Br₆NpSe₄ in No. 2; r2SCAN+rVV10; calculated bandgap 0.62 eV
promethium(III) chloride in No. 194; r2SCAN+rVV10 (remark: 4f levels left out); calculated bandgap 3.53 eV
BNa₃O₈P₂ in No. 15; HSE06 hybrid DFT; calculated bandgap 7.19 eV
barium tellurite in No. 11; HSE06 hybrid DFT; calculated bandgap 3.89 eV [observed: optical gap 3.8 eV (from a Tauc plot for direct transitions, at an unstated temperature, by diffuse reflectance, on a powder)]
AlCu₂GaY in No. 129; r2SCAN meta-GGA; calculated bandgap 0.00 eV
CuNSr₂ in No. 63; HSE06 hybrid DFT; calculated bandgap 0.00 eV
PuTiI4 in C2/m; HSE06 hybrid DFT; calculated bandgap 0.47 eV
FeLa₂O₆Pd in No. 12; r2SCAN+U; calculated bandgap 0.31 eV
Cu₃F₅O in No. 1; HSE06 hybrid DFT; calculated bandgap 1.49 eV
Sr2MgAs2 in Cmc21; GW (G0W0 from r2SCAN); calculated bandgap 2.26 eV
C9H9N3O5 in P21; HSE06 hybrid DFT; calculated bandgap 3.22 eV
CoFe₄O₈Zn in No. 216; HSE06 hybrid DFT; calculated bandgap 1.88 eV [observed: CoFe4O8Zn (alloy, Fd-3m): band gap 1.31 eV (diffuse reflectance)]
Cl₈Hg₂KMn in No. 2; HSE06 hybrid DFT; calculated bandgap 2.25 eV
Cd₄O₁₄Te₄ in No. 2; HSE06 hybrid DFT; calculated bandgap 3.60 eV
LaPdRhSn in No. 164; r2SCAN meta-GGA; calculated bandgap 0.00 eV
FeCmO3 in Pnma; HSE06 hybrid DFT; calculated bandgap 3.66 eV